Simulation summary

We ran r2SCAN+rVV10 on cubic CaGeTe$_{2}$ (Fd$\bar{3}$m) and found that its atomic volume is 29.5 A^3/atom.
When La4Sb3 (I-43d) is measured, the volume is 32.08 Å³/atom (diffraction). When cubic La$_{4}$Sb$_{3}$ (I$\bar{4}$3d) is calculated with r2SCAN+rVV10, the atomic volume is 32.4 A^3/atom.
When hexagonal AlNbN$_{2}$ (P6$_{3}$/mmc) is calculated with r2SCAN+rVV10, the atomic volume is 9.4 A^3/atom.
We ran r2SCAN on rhombohedral SrSnSe$_{2}$ (R$\bar{3}$m) and found that its atomic volume is 29.5 A^3/atom.
We ran r2SCAN on orthorhombic MoP$_{3}$ (Pnma) and found that its atomic volume is 16.1 A^3/atom.
We ran r2SCAN+rVV10 on monoclinic CaLu$_{2}$Po$_{4}$ (P2/m) and found that its atomic volume is 35.2 A^3/atom.
When orthorhombic tungstyl chloride (Imm2) is calculated with r2SCAN+D4, the atomic volume is 20.8 A^3/atom.
When hexagonal ordered La$_{3}$In$_{0.5}$Ga$_{0.5}$ (P$\bar{6}$m2) is calculated with r2SCAN+rVV10, the atomic volume is 30.8 A^3/atom.
We ran r2SCAN on monoclinic KGaSnO$_{4}$ (P2$_{1}$/m) and found that its atomic volume is 14.8 A^3/atom.
When Cs2Ag3I7 (Pm) is calculated with r2SCAN+rVV10, the atomic volume is 40.0 A^3/atom.
We ran r2SCAN+rVV10 on orthorhombic Li$_{5}$Pb$_{6}$ (Immm) and found that its atomic volume is 22.9 A^3/atom.
Measurements on ScPt (Pm-3m) find a volume of 17.45 Å³/atom (diffraction). When B2 ScPt is calculated with PBEsol, the atomic volume is 17.3 A^3/atom.